Computed values

Ni<sub>6</sub>AgAu (space group P4/mmm), no spin
functional: MN15-L
theoretical E<sub>g</sub>: 0.00 eV

Mn<sub>2</sub>Pd<sub>3</sub>Ag<sub>4</sub>Au<sub>2</sub> (space group C2/m), spins ferromagnetic
functional: SCAN+rVV10
magnetic moment per atom: 0.82 μB per atom

BiS (space group P-3m1), +1.2% shear strain between [1-100] and [0001]
functional: r²SCAN+D3(BJ)
average nearest-neighbor distance: 2.818 angstrom
shortest bond length from Bi to its first coordination sphere: 2.730 angstrom
distance from Bi to its farthest first-shell neighbor: 2.999 angstrom

BeZn2Se2Te (space group P3m1)
functional: HSE06
theoretical lowest direct band-gap energy E<sub>dir</sub>: 1.688 eV
hole effective mass m<sub>h</sub>* harmonically averaged over directions: 0.334 m₀

C<sub>31</sub>H<sub>16</sub>Br<sub>2</sub>N<sub>9</sub> (space group P-1)
functional: B1WC
theoretical E<sub>g</sub>: 0.31 eV

TiNiCo2 (space group P4/mmm), at 7.5 GPa
functional: PBEsol+SOC
D(E) averaged from about 0.2 eV below to about 0.2 eV above E<sub>F</sub>: 1.016 states/eV per atom
max. atomic spin moment m<sub>s</sub>: 0.786 Bohr magnetons
maximum on-site orbital magnetic moment (absolute value): 0.042 Bohr magnetons

FePt<sub>3</sub> (space group R-3m)
functional: r2SCAN
longitudinal wave velocity of the polycrystalline aggregate: 4.353 km s⁻¹
polycrystalline transverse sound velocity: 2.068 km s⁻¹
Debye characteristic temperature from elastic data: 282.9 K

Cs<sub>2</sub>Sr<sub>2</sub>STe<sub>2</sub> (space group C2/m)
functional: AK13
remark: doubtful
hole effective mass m<sub>h</sub>* harmonically averaged over directions: 3.438 m₀

AlB4Sb3As2 (space group R3m)
functional: SCAN
atomic volume: 18.1 A^3/atom

inverse Heusler Fe<sub>2</sub>CoSi (space group F-43m), +2% biaxial strain in the (001) plane
functional: LDA
m<sub>L</sub> (most magnetic element): 0.027 Bohr magnetons
strain energy: 6.502 meV per atom
mean biaxial stress (tension positive): 5.589 GPa

Ca<sub>2</sub>GeP<sub>2</sub> (space group Cmc2<sub>1</sub>)
functional: r2SCAN
CBM effective mass: 0.31 m₀

TaCo4Cu (space group F-43m), +3% biaxial strain in the (001) plane
functional: PBEsol
theoretical E<sub>g</sub>: 0.00 eV

MoPd<sub>8</sub> (space group I4/mmm), -1.5% biaxial strain in the (001) plane
functional: HSE06
atomic volume: 14.6 A^3/atom

FePd4Mn4 (space group C2/m)
functional: r2SCAN
remark: not the ground state; doubtful: it relaxed to a cell whose proportions differ from the given one's by over 8%
D(E) averaged from about 0.2 eV below to about 0.2 eV above E<sub>F</sub>: 0.427 states/eV per atom
near-E<sub>F</sub> spin polarization: -30.17 %
max. atomic spin moment m<sub>s</sub>: 4.185 Bohr magnetons

Ba<sub>4</sub>PBiO (space group I4mm)
functional: r2SCAN
CBM effective mass: 0.26 m₀

TiNiAgAl (space group F-43m)
functional: HSE12
D(E) averaged from about 0.2 eV below to about 0.2 eV above E<sub>F</sub>: 0.319 states/eV per atom
Fermi velocity averaged over the Fermi surface: 3.777 10⁵ m/s

ordered K<sub>0.5</sub>Li<sub>0.5</sub>Sn<sub>2</sub>Br<sub>5</sub> (space group I422), on the lattice of KLiSn4I10
functional: PBEsol
hole effective mass m<sub>h</sub>* harmonically averaged over directions: 1.788 m₀

Y<sub>2</sub>PdMn<sub>3</sub>Ga<sub>4</sub> (space group P-4m2)
functional: PBEsol
polycrystalline transverse sound velocity: 2.173 km s⁻¹
Debye characteristic temperature from elastic data: 280.2 K

TaCo<sub>2</sub>Al<sub>5</sub> (space group I4/mmm)
functional: HSE06
atomic volume: 13.4 A^3/atom

Sr<sub>2</sub>FeZnO<sub>6</sub> (space group Fm-3m), at 3 GPa
functional: PBEsol
D(E) averaged from about 0.2 eV below to about 0.2 eV above E<sub>F</sub>: 0.464 states/eV per atom
near-E<sub>F</sub> spin polarization: -72.10 %
max. atomic spin moment m<sub>s</sub>: 2.301 Bohr magnetons

NaZnSb (space group P4/nmm), +3% biaxial strain in the (001) plane
functional: r2SCAN
D(E) averaged from about 0.2 eV below to about 0.2 eV above E<sub>F</sub>: 0.119 states/eV per atom
strain energy: 9.900 meV per atom
mean biaxial stress (tension positive): 2.089 GPa

Ru<sub>4</sub>PtGa<sub>5</sub> (space group P4/mmm)
functional: r²SCAN+SOC
atomic volume: 13.7 A^3/atom

SrAlGe (space group P-6m2)
functional: LDA+SOC
theoretical E<sub>g</sub>: 0.00 eV
measured: band gap 0 eV (a metal, no gap)

ZrP<sub>2</sub>O<sub>6</sub>F<sub>2</sub> (space group P-3m1)
functional: rev-vdW-DF2
shear modulus (VRH average): 29.55 GPa
Hill-averaged Young's modulus: 70.31 GPa
elastic constant C<sub>11</sub>: 162.5 GPa
elastic constant C<sub>12</sub>: 55.38 GPa
elastic constant C<sub>13</sub>: 18.06 GPa